Calculated properties

compound	symmetry	case	method	remark	result	experiment
cristobalite-type boron orthophosphate	-	+1.6% biaxial strain in the (001) plane, other dimensions held	GGA-PBEsol	-	mean electron effective mass 0.58 electron masses	-
AuCu5Sn6	P-3m1	-1.5% uniaxial strain along [0001]	r2SCAN meta-GGA	-	volume 19.2 Å³ per atom	-
CoNi2Pd	Cmmm	-	EAM (force field)	-	lowest optical phonon at the zone centre (negative if imaginary) 90.33 cm⁻¹	-
In2PSb	P3m1	-	GGA-PBEsol	-	volume 29.8 Å³ per atom	-
α-quartz SiO2	P3221	-	GGA-PBE	-	calculated smallest direct gap 6.475 eV	SiO2 (P42/mnm): optical gap 8.75 eV (single crystal, 290 K, optical absorption threshold)
cubic double perovskite Ba2BiSbO6	-	-	revPBE	-	calculated smallest direct gap 2.988 eV	-
HfSSe	-	two-dimensional (2D) nanosheet, +1.6% uniaxial strain along a shortest lattice vector, other dimensions held	HSE06 hybrid DFT	-	electron affinity 4.80 eV	-
cubic perovskite caesium cadmium fluoride	-	+3% biaxial strain in the (111) plane	GGA-PBE	-	static dielectric constant 11.2	-
2H-metallic silver	-	-1.5% biaxial strain in the (11-20) plane	GGA-PBEsol	-	volume 16.5 Å³ per atom	unstrained Ag (P63/mmc): volume 17.81 Å³/atom (diffraction)
germanium(II) sulfide	Fm-3m	on the lattice of GeSe	GGA-PBE	-	calculated smallest direct gap 0.310 eV	unstrained GeS (Pnma): smallest direct gap 1.6 eV (single crystal, room-temperature absorption)
alpha-Ga4GeO8	-	at 12 GPa	PET-MAD-S 1.6 (machine-learned potential)	-	volume 10.0 Å³ per atom	Ga4GeO8 (C2/m) at ambient pressure: volume 10.84 Å³/atom (diffraction)
B3 aluminium arsenide	-	-4.5% biaxial strain in the (110) plane	AM05	-	calculated smallest direct gap 1.815 eV	unstrained AlAs (zincblende, F-43m): smallest direct gap 3.1 eV (low temperature)
Mg3ZnSn2O8	R-3m	-	GGA-PBEsol	-	formation energy -2.11 eV per atom	-
Cu2V3NbO8	R-3m	-	PBE+U	-	volume 11.6 Å³ per atom	-
Ru6GeAs	R-3m	-	GGA-PBE	-	density of states within about 0.2 eV of the Fermi level 1.166 states/eV per atom	-
beta-GaSe	P63/mmc	+0.8% biaxial strain in the (0001) plane	PET-OMat-S+D3(BJ) (machine-learned potential)	-	energy relative to the unstrained cell 1.082 meV/atom; mean in-plane stress, positive in tension 0.865 GPa	-
Ru3Al2	P-6m2	-	PET-OMat-S (machine-learned potential)	-	formation energy -0.10 eV per atom	-
platinous sulfide	P63/mmc	-	GGA-PBE	doubtful	mean Fermi velocity 4.200 10⁵ m/s	-
KMoIn2F6	Fm-3m	-	PBE0@PBE	-	largest spin moment on one atom 2.444 μB	-
Ce2RuFeSi2	P-4m2	-	GGA-PBEsol	-	lattice constant a 4.077 Å; lattice constant c 6.620 Å; density 7.443 g/cm³; mean distance to the nearest neighbour 2.564 Å	-
Pb5C4Ge	P3m1	-	r2SCAN meta-GGA	-	volume 21.1 Å³ per atom	-
Rb4Cd2CS2	P4/mmm	-	PET-MAD-S 1.6 (machine-learned potential)	-	elastic constant C11 32.42 GPa; elastic constant C12 12.47 GPa; elastic constant C13 10.42 GPa; elastic constant C33 36.58 GPa; elastic constant C44 3.01 GPa	-
AgCrSeTe	R3m	-	SevenNet-0 (machine-learned potential)	-	lowest optical phonon at the zone centre (negative if imaginary) 34.80 cm⁻¹	-
rocksalt sodium bromide	Fm-3m	+4.5% biaxial strain in the (001) plane, other dimensions held	PET-OMat-S (machine-learned potential)	-	lowest optical phonon at the zone centre (negative if imaginary) 73.23 cm⁻¹	-